We ran DFT (PBEsol) on O3-CrNaO₂ (R-3m) (on the lattice of NaGaO2) and found that its mean distance to the nearest neighbour is 2.103 Å and its mean distance from the Cr site to its 6 nearest neighbours is 2.012 Å.
We ran r2SCAN+D3(BJ)-ATM on tetragonal NbO₈Sc₂Ta (I-4) (remark: doubtful: it includes the strain energy of another functional's geometry) and found that its formation energy is -3.41 eV per atom.
When monoclinic Ag₆Fe₂MnO₆ (C2/c) is calculated with PBE+U, the lattice constant a is 13.70 Å, the lattice constant b is 10.57 Å, the lattice constant c is 6.229 Å and the β of the conventional cell is 109.1 °.
We ran DFT (LDA) on TiS2 (P63/mmc) and found that its volume is 17.7 Å³ per atom. In experiments on TiS2 (C2/m), the volume is 39.12 Å³/atom (diffraction).
When HfNCl (R-3m) (+1.5% biaxial strain in the (0001) plane) is calculated with PBE+D3(BJ), the lattice constant a is 3.618 Å, the lattice constant c is 27.25 Å, the density is 7.352 g/cm³, the mean distance to the nearest neighbour is 2.336 Å, the shortest distance from Cl to its first shell of neighbours is 2.744 Å and the longest distance from Cl to its first shell of neighbours is 3.038 Å. As measured, unstrained HfNCl (beta (SmSI-type), R-3m) has a = 3.58, c = 27.71 Å (hexagonal setting, powder XRD).
When orthorhombic RuSe₂ (Pnnm) (-1.6% uniaxial strain along [010]) is calculated with PBE0, the calculated smallest direct gap is 2.634 eV.
We ran DFT (r2SCAN) on Mn2NiPd (P4/mmm) and found that its density of states within about 0.4 eV of the Fermi level is 0.401 states/eV per atom and its largest spin moment on one atom is 3.904 μB.
When rhombohedral Li₈O₆Sn (R-3) is calculated with hybrid DFT (HSE06), the calculated smallest direct gap is 5.852 eV.